Simulation summary

PBEsol predicts that HfMn₂Al₅ in I4/mmm has a net magnetization of 0.00 μ_B/atom.
AM05 gives Ni₇Sb in P6̄m2 a net magnetization of 0.23 μ_B/atom.
WC gives ZrTa₂Fe₃ in P4/mmm a net magnetization of 0.33 μ_B/atom.
r²SCAN predicts that MnFe3Pd3Ni in Pmm2 (+0.8% biaxial strain in the (001) plane) has a net magnetization of 1.87 μ_B/atom.
BEEF-vdW gives C₁₀H₁₂Br₂CuN₄O₂ in P1̄ (pressurized to 4 GPa) a net magnetization of 0.03 μ_B/atom.
r²SCAN+D3(BJ) predicts that VPt2S2Se4 in P-3m1 (spins alternating (0001) planes) has a net magnetization of 0.00 μ_B/atom.
r²SCAN gives MnFe5In4 in P4/mmm a net magnetization of 1.39 μ_B/atom.
r²SCAN gives KRuBi₂O₆ in R3 ((0001) in-plane biaxial strain of -1.2%) a net magnetization of 0.29 μ_B/atom.
r²SCAN predicts that MgCo6GaC2 in Fm-3m (spins ferromagnetic) has a net magnetization of 0.56 μ_B/atom.
rev-vdW-DF2 gives CoIr₅Si₃ in I4̄m2 (remark: doubtful) a net magnetization of 0.00 μ_B/atom.
mBEEF predicts that Mn8FeCoZn2 in I4/mmm (remark: not the ground state; doubtful) has a net magnetization of 1.88 μ_B/atom.
PBEsol predicts that CuZn₂P₂O₈ in P1̄ ((100) in-plane biaxial strain of -2.4%) has a net magnetization of 0.08 μ_B/atom.
r²SCAN gives ErNiGa5 in P4/mmm (on the lattice of ScNiGa5) a net magnetization of 0.37 μ_B/atom.
LDA gives antiperovskite Co₃CuN a net magnetization of 0.46 μ_B/atom.
BEEF-vdW gives CrCo2Zn3 in Cmmm a net magnetization of 0.84 μ_B/atom.
HSE06 gives GeCu₂O₄ in C2/c a net magnetization of 0.00 μ_B/atom.
PBEsol predicts that Co₇Ni₅ in Pmm2 (uniaxial strain ∥ [001]: +2%) has a net magnetization of 1.22 μ_B/atom.
rev-vdW-DF2 gives CrRuBr₆ in C2/m a net magnetization of 0.58 μ_B/atom.
PBEsol gives TaNb₂Co₈Al in R3m a net magnetization of 0.00 μ_B/atom.
r²SCAN predicts that UCuAs₂ in P4/nmm has a net magnetization of 0.61 μ_B/atom. In the lab, it shows a saturation moment per atom of 0.3175 μB (single crystal, magnetisation).
optB88-vdW gives MnPt9Au2 in P4/mmm (-0.75% biaxial strain in the (100) plane) a net magnetization of 0.37 μ_B/atom.
PBEsol+SOC gives UNiP2 in P4/nmm (+1% biaxial strain in the (001) plane) a net magnetization of 0.20 μ_B/atom.
PBEsol gives Fe3Sn2 in R-3m (at 1.5 GPa) a net magnetization of 1.19 μ_B/atom. Measurements on Fe3Sn2 (R-3m) at ambient pressure find a net moment of 1.18 μB/atom (roughly, at 5 K).
PBEsol predicts that Co₅Pd₄Ni in P3m1 (uniaxial [11̄00] strain of +2%, laterally clamped) has a net magnetization of 1.09 μ_B/atom.
r²SCAN predicts that Mn₆FeGaO₂ in Fm3̄m (constrained to the Mn₆FeGaN₂ lattice) has a net magnetization of 2.31 μ_B/atom.
LDA gives NaCrSe2 in P-3m1 a net magnetization of 0.75 μ_B/atom. Experiment gives NaCrSe2 (R-3m) a saturation moment per atom of 0.75 μB (single crystal, in a saturating field, 2 K, SQUID magnetometry).
r²SCAN gives TiMn₂Fe₅ in I4/mmm (pressurized to 10 GPa) (remark: doubtful) a net magnetization of 0.69 μ_B/atom.
SOGGA gives K₂NaUCl₆ in Fm3̄m a net magnetization of 0.30 μ_B/atom.
v2-sregTM predicts that GdVO4 in I41/amd has a net magnetization of 1.17 μ_B/atom.
HSE06 predicts that PtCo₄Ni₃ in Pmm2 has a net magnetization of 1.39 μ_B/atom.
HSE03 gives Hf₂VS₄Te₂ in Cm a net magnetization of 0.19 μ_B/atom.
LAK predicts that RaCrF₆ in R3̄m has a net magnetization of 0.25 μ_B/atom.